When chalcopyrite zinc silicon arsenide (geometry optimized at the r²SCAN-D4 level) is calculated with DFT (r2SCAN) (remark: of the electrons alone, at long wavelengths), the n is 3.31 and the optical birefringence is 0.0323. In the lab, ZnSiAs2 (I-42d) shows a refractive index of 3.19 (chalcopyrite, at 10600 nm). When rutile FeF2 in P42/mnm is calculated with B3LYP, the lattice parameter along the a axis is 4.750 angstrom and the c-axis lattice parameter is 3.335 angstrom. In the lab, it shows a = 4.697, c = 3.309 Å (rutile). When CeNi2Al3 in P6/mmm, hexagonal is calculated with PBE+D3, the average volume per atom is 16 A^3/atom. When orthorhombic neodymium orthoferrite is calculated with optB86b-vdW (remark: 4f moments left out), the spin moment at the Fe site is 3.53 Bohr magnetons. When it is measured, the ordered moment is 4.57 μB (orthorhombic perovskite, powder, for Fe, neutron diffraction). We ran revPBE+D3 on olivine lithium magnesium phosphate and found that its lattice parameter along the a axis is 10.100 angstrom, its unit-cell parameter b is 5.885 angstrom and its c-axis lattice parameter is 4.681 angstrom. In the lab, LiMgPO4 (Pnma) shows a = 10.147, b = 5.909, c = 4.692 Å (diffraction, on the paper's own axes). When Cs3Nb2AsSe11 in Cc, monoclinic is calculated with r2SCANh, the theoretical minimum direct energy gap is 2.11 eV. We ran hybrid DFT (HSE06) on cobalt orthosilicate in Pnma, orthorhombic and found that its ΔEf is -2.1 eV/atom. Measurements on it find a formation enthalpy of -1408 kJ/mol (298 K). We ran rVV10 on titanium oxybromide in Pmmn, orthorhombic and found that its ΔEf is -2.2 eV/atom. When LaRh in Cmcm, orthorhombic is calculated with revPBE+D3, the lattice parameter along the a axis is 3.916 angstrom, the unit-cell parameter b is 11.029 angstrom and the c-axis lattice parameter is 4.157 angstrom. We ran revPBE on BeAlSiO4(OH) in P21/c, monoclinic and found that its lattice parameter along the a axis is 4.713 angstrom, its unit-cell parameter b is 14.597 angstrom, its c-axis lattice parameter is 4.857 angstrom and its angle between the a and c axes is 100.46 degrees. Measurements on it find c = 4.633 Å (euclase, monoclinic, single crystal, 300 K, P21/a setting, single-crystal XRD, on the paper's own axes). When zinc aluminate spinel is calculated with rVV10, the bulk modulus K is 190 GPa. When it is measured, the bulk modulus is 202 GPa (normal spinel, powder). When rutile MnF2 in P42/mnm is calculated with PBE+U, the lattice parameter along the a axis is 4.986 angstrom and the c-axis lattice parameter is 3.364 angstrom. In experiments on it, a = 4.874, c = 3.311 Å (diffraction). We ran vdW-DF2 on HfMo2 in Fd-3m, cubic and found that its average volume per atom is 19 A^3/atom. Measurements on it find a volume of 17.90 Å³/atom (diffraction). We ran PBEsol, harmonic, on the crystal relaxed again in that on alpha-molybdenum trioxide in Pnma, orthorhombic (remark: relaxed again to an a axis 13% longer than its ground state's; without LO-TO splitting) and found that its ω_max(Γ) is 1037 cm-1. Experimentally, it has a highest zone-centre phonon of 992 cm⁻¹ (alpha, orthorhombic layered, 300 K, micro-Raman). We ran PBE+D3 on Fe3Al2Si4 in Cmcm, orthorhombic and found that its ΔEf is -0.5 eV/atom. When GdFeO3-type YTiO3 is calculated with r2SCAN+U, the theoretical minimum direct energy gap is 1.27 eV. As measured, it has a band gap of 0.6 eV (single crystal, 4 K, absorption onset). We ran PBE0 on cotunnite-type SnCl2 in Pnma and found that its average volume per atom is 30 A^3/atom. Measurements on SnCl2 (Pnma) find a volume of 26.49 Å³/atom (diffraction). When orthorhombic bismuth tungstate in Pca21, orthorhombic is calculated with revTPSS, the ΔEf is -1.7 eV/atom. Measurements on it find a formation enthalpy of -1441 kJ/mol (oxide-melt solution calorimetry). We ran PBE0 on B1 rubidium fluoride and found that its clamped-ion dielectric permittivity ε(∞) is 1.97. Measurements on it find an electronic permittivity of 1.9 (NaCl type, infrared reflectivity oscillator fit). We ran optB86b-vdW on skutterudite LaRu4Sb12 and found that its bulk modulus K is 100 GPa. When it is measured, the bulk modulus is 98 GPa (filled skutterudite). When IrGe in Pnma, orthorhombic is calculated with rev-vdW-DF2, the lattice parameter along the a axis is 5.581 angstrom, the unit-cell parameter b is 3.609 angstrom and the c-axis lattice parameter is 6.284 angstrom. As measured, it has a = 5.605, b = 3.484, c = 6.296 Å (orthorhombic MnP-type, Pnma setting, single crystal X-ray diffraction, on the paper's own axes). When wurtzite beryllium oxide in P63mc, hexagonal is calculated with optB88-vdW, the average volume per atom is 7 A^3/atom. When it is measured, the volume is 6.90 Å³/atom (diffraction). We ran vdW-DF2 on diaspore (AlO(OH)) in Pnma and found that its lattice parameter along the a axis is 9.639 angstrom, its unit-cell parameter b is 2.911 angstrom and its c-axis lattice parameter is 4.524 angstrom. When AlO(OH) (Pnma) is measured, a = 9.421, b = 2.845, c = 4.401 Å (diffraction, on the paper's own axes). We ran hybrid DFT (HSE06) on Na2In2GeSe6 in Cc, monoclinic and found that its average volume per atom is 30 A^3/atom. As measured, Na2In2GeSe6 (Cc) has a volume of 28.33 Å³/atom (293 K, diffraction).